perovskite BaZrS3 (Pnma): theory against experiment

### Band gap
| source | value | notes |
|---|---|---|
| optB88-vdW | 1.07 eV | calculated |
| GW (G0W0 from r2SCAN) | 2.07 eV | calculated |
| DFT-PBEsol | 0.91 eV | calculated |
| CAM-B3LYP, on the r2SCAN+rVV10 structure | 4.40 eV | calculated |
| GLLB-SC, on the r2SCAN+rVV10 structure | 2.27 eV | calculated |
| PBE0 | 2.47 eV | calculated |
| WC | 0.95 eV | calculated |
| DFT-PBE | 1.04 eV | calculated |
| GLLB-SC | 2.24 eV | calculated |
| G0W0 from PBE, on the r2SCAN+rVV10 structure | 1.97 eV | calculated |
| DFT-HSE06 | 1.80 eV | calculated |
| an optimally tuned hybrid with spin-orbit coupling, on the r2SCAN+rVV10 structure | 1.97 eV | calculated |
| DFT (LDA) | 0.85 eV | calculated |
| DFT-r2SCAN | 1.35 eV | calculated |
| expt. | 1.92 eV | single crystal, 295 K, band-to-band photoluminescence |

### Lattice thermal conductivity at 300 K
| source | value | notes |
|---|---|---|
| r2SCAN+rVV10 | 2 W/(m K) | calculated |
| Boltzmann equation in r2SCAN+rVV10 | 1.97 W/(m K) | calculated |
| Boltzmann equation in PET-MAD, on a structure that the potential relaxed and DFT didn't, by the Boltzmann equation in a learned potential | 2.03 W/(m K) | calculated |
| expt. | 1.55 W/(m K) | thermal conductivity, 295 K, time-domain thermoreflectance |

### Young's modulus
| source | value | notes |
|---|---|---|
| r2SCAN+rVV10 | 95 GPa | calculated |
| PET-OMAD-S (machine-learned potential) | 74.57 GPa | calculated |
| DFT-PBEsol | 79.74 GPa | calculated |
| DFT-r2SCAN | 94 GPa | calculated |
| expt. | 84.2 GPa | single crystal, nanoindentation |